Measurements on unstrained Ba3Nb2O8 (R-3m) find a volume of 17.29 Å³/atom (diffraction). palmierite-type Ba3Nb2O8 in R-3m (-1% biaxial strain in the (10-10) plane) was studied in r2SCAN+rVV10, where its volume equals 17 Å³ per atom. Within DFT (r2SCAN), CsLiAg₂Br₄ in I222 is found to have a volume of 32 Å³ per atom. MgYCu₂ in P6₃/mmc was studied in SG4, where its volume equals 18 Å³ per atom. NbAl in Fd-3m was studied in AM05, where its volume equals 16 Å³ per atom. Within PET-OMat-S (machine-learned potential), NbWSnP in Imm2 is found to have a volume of 18 Å³ per atom. Within DFT (PBEsol), Co₄HfTaSi₄ in Cmmm is found to have a volume of 13 Å³ per atom. Ba₃W₂N₆ in I4/mmm was studied in hybrid DFT (HSE06), where its volume equals 17 Å³ per atom. Within SevenNet-l3i5 (machine-learned potential), La₂Ni₃Ge in P6̄m2 is found to have a volume of 20 Å³ per atom. Within DFT-LDA, BaAu₂Ga₂ in I4/mmm is found to have a volume of 22 Å³ per atom. Within HISS, AgCuGa₂Te₃S in Cm (biaxially strained by +1.5% in the (001) plane) is found to have a volume of 27 Å³ per atom. CaHfPt2 in P4/mmm was studied in r2SCAN+rVV10, where its volume equals 20 Å³ per atom. Within HSE03, CoCuSn4 in P4/mmm is found to have a volume of 21 Å³ per atom. GaAl2P3 in Immm was studied in DFT-LDA, where its volume equals 16 Å³ per atom. Pb₃HgSe₂Te₂ in R3m was studied in OFR2, where its volume equals 30 Å³ per atom. Zr₃TiO in Pm3̄m was studied in DFT (PBEsol), where its volume equals 17 Å³ per atom. SrCa₃Ge₄ in Cm was studied in HSE12s, where its volume equals 26 Å³ per atom.